Computed values

* KLiSe in P4/nmm, tetragonal, keeping the KLiTe lattice: DFT-PBEsol mean distance to the nearest neighbour 2.969 Å, mean distance from the Se site to its 4 nearest neighbours 2.751 Å
* zinc blende boron monophosphide: DFT (r2SCAN) energy relative to the wurtzite structure -13.84 meV/atom
* β-sodium azide, -0.8% biaxial strain parallel to (0001): DFT (r2SCAN) energy relative to the unstrained cell 0.524 meV/atom, mean in-plane stress, positive in tension -0.381 GPa
* Pt$_2$Al$_3$ in P-3m1, trigonal: DFT-PBE formation energy -0.99 eV/atom [experiment: formation enthalpy -475 kJ/mol (quoted from the de Boer and Pretorius compilations)]
* B3 zinc(II) oxide: hybrid DFT (HSE06) theoretical smallest direct gap 2.225 eV [experiment: band gap 3.27 eV (zinc blende)]
* NbCo2Ga in P4/mmm: DFT-PBEsol resistivity times mean free path, ρλ (mean over directions) 8.163 10⁻¹⁶ Ω m², resistivity times mean free path, ρλ (in the basal plane) 7.791 10⁻¹⁶ Ω m², resistivity times mean free path, ρλ (along c) 9.027 10⁻¹⁶ Ω m², Poisson's ratio (Hill average) 0.316, longitudinal speed of sound in a polycrystal 6.020 km/s, transverse speed of sound in a polycrystal 3.123 km/s
* ScAlRh$_2$ in P4/mmm, tetragonal: PET-OMAD-S (machine-learned potential) (remark: doubtful: the cell and its end members may not have kept one structure) energy of mixing from ScRh3 and ScAl3 in the Pm-3m structure -511.1 meV/atom
* cubic aluminium phosphide: PBE+D3 theoretical band gap 1.66 eV [experiment: band gap 2.45 eV (300 K, indirect absorption edge)]
* Al$_2$TaRu$_3$ in P4/mmm, tetragonal: DFT-PBEsol bulk modulus 237 GPa
* AgCu$_2$Sb in P-6m2, hexagonal: DFT-PBEsol lowest optical phonon at the zone centre (negative if imaginary) 87.15 cm⁻¹
* delafossite LaCuO$_2$: DFT-PBEsol bulk modulus 110 GPa [experiment: bulk modulus 154 GPa (delafossite, rhombohedral, powder, high-pressure XRD)]
* CdInAlO$_4$ in R3m, rhombohedral: PBE+D4+U electron effective mass 0.22 m_e
* Hf$_2$NbC$_2$N in P3m1, trigonal: DFT-PBEsol bulk modulus 276 GPa
* RhPt in P4/mmm, tetragonal: PET-OMAD-S (machine-learned potential) bulk modulus 280 GPa
* MgZnTe$_2$ in P-4m2, tetragonal, -4.5% biaxial strain parallel to (001): DFT-PBEsol elastic constant C33 80.03 GPa, elastic constant C44 17.48 GPa, energy relative to the unstrained cell 22.42 meV/atom, Poisson's ratio (Hill average) 0.376, longitudinal speed of sound in a polycrystal 3.770 km/s, transverse speed of sound in a polycrystal 1.682 km/s
* tetragonal lead titanium oxide in P4mm, tetragonal, at a pressure of 4 GPa: DFT-PBE volume 12.7 Å³/atom [experiment: PbTiO3 (P4mm) at ambient pressure: volume 12.66 Å³/atom (90 K, diffraction)]